Simulation summary

DFT-PBE run on orthorhombic La4 N2 O3 (Pnnm, orthorhombic) finished: lowest q = 0 optical phonon frequency ν_opt (minus sign if imaginary) = 12.32 cm⁻¹
DFT-PBE run on tetragonal Nb1 W4 (I4/mmm, tetragonal) finished: density ρ = 16.69 g/cm3, average nearest-neighbor distance ⟨dNN⟩ = 2.761 Å, cell length a = 3.201 Å, unit-cell parameter c = 16.08 Å, average of the 14 shortest interatomic distances from the Nb site = 2.975 Å
PBE+D3 run on Sn4S7Se (R3m), +2% uniaxial strain along [0001] (remark: doubtful) finished: directional harmonic mean hole mass ⟨1/mh*⟩⁻¹ = 0.930 mₑ
DFT-PBE run on orthorhombic Fe1 Nb1 O6 Pb2 (Amm2, orthorhombic), lattice parameters set to Ba2FeNbO6 values finished: theoretical E_gap = 0.00 eV; vs experiment: unstrained PbFe0.5Nb0.5O3 (perovskite, Cm): band gap = 2.67 eV (ceramic)
DFT-PBEsol run on LiPdGa2 (Fm-3m) finished: density ρ = 7.480 g/cm3, average nearest-neighbor distance ⟨dNN⟩ = 2.632 Å, cell length a = 6.078 Å, average of the 8 shortest interatomic distances from the Ga site = 2.632 Å; vs experiment: a = 6.055 Å (diffraction)
MACE-MPA-0 (machine-learned potential) run on Ba2TiTe4 (I4/mmm) finished: elastic constant C44 = 13.17 GPa, Poisson's ratio (Hill) = 0.313, isotropic aggregate VP = 3.244 km s⁻¹, speed of sound (shear waves, polycrystal) = 1.694 km s⁻¹, elastic Debye temperature θD = 169.9 K
DFT-PBE run on Ta3Zr2NbN3 (Cm), +1.5% biaxial strain in the (001) plane, other dimensions held finished: theoretical E_gap = 0.00 eV
MACE-MPA-0+D3(BJ) (machine-learned potential) run on hexagonal ordered Mg0.5Zn0.5Se (P63mc, hexagonal), ordering with P3m1 symmetry, 50% of pairs unlike finished: total energy with respect to the P3m1 configuration with 25% unlike-atom pairs = 3.024 meV per atom
DFT (LDA) run on orthorhombic ordered Sn0.5Ge0.5Te (Pmc21, orthorhombic) finished: D(E) averaged from about 0.2 eV below to about 0.2 eV above EF = 0.028 states/eV per atom
DFT (LDA) run on tetragonal FeTe (P4/nmm, tetragonal) finished: magnetic moment = 0.69 μB/atom
Stillinger-Weber (force field) run on monoclinic S1 Te5 Zn6 (Cm, monoclinic), under biaxial strain of +1% in the (010) plane finished: E(ε) − E(0) = 1.723 meV per atom, mean in-plane normal stress in the tension-positive convention = 1.005 GPa
DFT-PBE run on orthorhombic O2 Si1 (Fddd, orthorhombic), +0.5% [100] uniaxial strain finished: theoretical direct gap Eg,dir = 5.509 eV; vs experiment: unstrained O2 Si1 (P42/mnm): optical gap = 8.75 eV (single crystal, 290 K, optical absorption threshold)
DFT-r2SCAN run on orthorhombic Hf1 O8 Si2 Ti1 (Pmmm, orthorhombic), under biaxial strain of -3% in the (010) plane finished: maximum distance from Ti to its first-shell neighbors = 2.037 Å, strain along the (010) plane normal = 1.083 %
DFT-PBEsol run on rhombohedral O6 Sc2 Sr1 Ti1 (R32, rhombohedral) finished: electron effective mass m* = 1.07 mₑ
DFT-PBEsol run on rhombohedral As1 Cd2 I1 (R3m, rhombohedral) finished: elastic constant C44 = 2.89 GPa, Poisson's ratio (Hill) = 0.370
HSEsol run on F8 Pb1 Sn1, two-dimensional (2D) nanosheet finished: theoretical direct gap Eg,dir = 4.493 eV